| crystal | space group | case | method | remark | result | lab value |
|---|---|---|---|---|---|---|
| BaPd2Ga | R-3m | (10-10) surface, 7.6 Å film | DFT (r2SCAN) | - | computed band gap 0.00 eV | - |
| Zn8S4Se3Te | #25 | neutral antisite Se on the S sublattice (SeS) (site 2 of 2), 32-atom host supercell, chemical potentials taken from the elemental phases | DFT-PBEsol | - | formation energy 0.27 eV | - |
| Sc4Ru3Ga | #166 | neutral Ru-site vacancy (VRu) (8-fold site), simulation box of 32 atoms | DFT (r2SCAN) | - | mean outward shift of the defect site's first shell of neighbours -0.029 Å; largest shift of a host atom 0.053 Å | - |
| YB4(101) slab | #127 | 3.5 Å thick film | DFT (r2SCAN) | - | mean distance to the nearest neighbour 1.808 Å; distance between the film's outermost nuclei 2.720 Å; shortest distance between two atoms 1.550 Å | - |
| TaVCrC2(11-20) slab | #160 | 7.4 Å thick film | DFT-PBEsol | - | surface energy 3.40 J/m2 | - |
| Pb2CdSeTe2(100) slab | #44 | 8.7 Å thick film | DFT (r2SCAN) | - | ionization potential 4.82 eV | - |
| Mg2Sc4Sn3Si | #38 | - | SCAN+rVV10 | - | density of states within about 0.4 eV of the Fermi level 0.450 states/eV per atom | - |
| SrMgPt2Si2(11-20) slab | #164 | 8.5 Å thick film | TM | doubtful | density of states within about 0.2 eV of the Fermi level 0.255 states/eV per atom | - |
| In6NP5 | #156 | neutral O at an interstitial site (O_i), 36-atom host supercell, chemical potentials taken from the elemental phases | DFT-PBEsol | - | formation energy -1.16 eV | - |
| IrIn6Se2S | #1 | Sn substituting for In (SnIn) (site 6 of 6), 3.33% Sn doping | hybrid DFT (HSE06) | - | density of states within about 0.4 eV of the Fermi level 0.159 states/eV per atom | - |
| CrIr2Rh | #139 | neutral Ir-site vacancy (VIr), simulation box of 32 atoms | PBEsol+DMFT | - | largest lasting moment of a d shell in the paramagnet 1.521 μB; largest instantaneous moment of a d shell 2.543 μB | - |
| Hf2TaSe6 | #148 | - | vdW-DF-C09 | doubtful: it includes the strain energy of another functional's geometry | formation energy -1.16 eV/atom | - |
| BaMgF4 | #63 | - | r2SCAN+SOC | - | computed smallest direct gap 8.127 eV | BaMgF4 (Cmc21): optical gap = 9.5 eV (absorption onset from transmission and excitation spectra) |
| BaCa2ZnSe4 | Cmcm | neutral Se vacancy (next to 4 Ca), 32-atom cell, from the pure elements | DFT (r2SCAN) | - | formation energy 4.94 eV | - |
| SrRhAs | #194 | neutral interstitial As (As_i), simulation box of 24 atoms | SCAN+rVV10 | - | density of states within about 0.4 eV of the Fermi level 0.572 states/eV per atom | - |
| Ba2TiSnO6 | #25 | P substituting for O (PO) (site 1 of 5), 1-in-24 replacement | hybrid DFT (HSE06) | - | lattice constant a 4.071 Å; lattice constant b 8.058 Å; lattice constant c 4.238 Å; mean distance from the doped site to its nearest neighbour 2.322 Å; change in volume per atom 3.379 % | - |
| RbNaHg2Br6(11-20) slab | #148 | 3.6 Å thick film | HSE12s+SOC | doubtful: the cells may differ in a second way, such as a distortion that only some of them made, so their differences needn't come from the stated change | computed smallest direct gap 4.179 eV | - |
| Ta2W4Mo | #166 | - | r2SCAN-L | - | density of states within about 0.4 eV of the Fermi level 0.412 states/eV per atom | - |
| ScIn3AlN5 | Imm2 | (100) surface, 5.1 Å film | DFT-PBEsol | doubtful: the cell's symmetry or starting geometry may have kept it from a lower structure | surface energy 1.63 J/m2 | - |
| Y8GeAs4S3 | R-3m | neutral Y vacancy (next to 3 As, 1 Ge and 2 S), 32-atom cell, from the pure elements | hybrid DFT (HSE06) | doubtful: it includes the strain energy of another functional's geometry | formation energy 4.41 eV | - |
| Ta4Sn8Pt4PSe31 | #156 | - | r2SCAN+rVV10 | - | lattice constant a 7.434 Å; lattice constant c 24.04 Å | - |
| LaMn3Ge2(10-10) slab | #194 | 3.5 Å thick film | DFT (r2SCAN) | - | work function 3.91 eV | - |
| CoSn | - | (10-10) film, about 10 Å thick, with Pb for the outermost Sn | PBEsol+SOC | - | magnetic moment 0.03 μB/atom | - |
| beta-LiAlH4(001) slab | - | 5.2 Å thick film | HLE16 | - | ionization potential 7.89 eV | - |
| CuGaBr4 | #82 | Te substituting for Br (TeBr), 1-in-20 replacement | DFT (r2SCAN) | doubtful: the result may have an error that comes from the set-up or the analysis | largest spin moment on one atom 0.312 μB | - |
| WPt3Ni | - | slab cut parallel to the (010) plane, thickness ≈ 14 Å, indices referred to the ordered cell, Pd substituted for the outermost Pt | DFT (LDA) | - | density of states within about 0.2 eV of the Fermi level 0.808 states/eV per atom | - |
| VTeSe4 | P-1 | sheet, 2 layers | r2SCAN+D3(BJ) | - | density of states within about 0.2 eV of the Fermi level 0.338 states/eV per atom | - |
| Cs2AgAuCl2Br4(100) slab | #139 | 15.1 Å thick film | mBEEF | - | ionization potential 6.51 eV | - |
| tetragonal ZrO2 | - | - | TPSSh | - | computed widest gap near the Fermi level 5.118 eV; computed gap between filled and empty levels 5.118 eV | band gap = 5.8 eV (tetragonal) |
| TiNb2Mo6 | P-1 | - | hybrid DFT (HSE06) | - | computed band gap 0.00 eV | - |
| Mg4La2PtAg(010) slab | #38 | 8.8 Å thick film | DFT-PBEsol | - | surface energy 1.01 J/m2 | - |
| Hg2ZnS3 | Cmc21 | - | PBEsol+SOC | - | computed smallest direct gap 0.169 eV | - |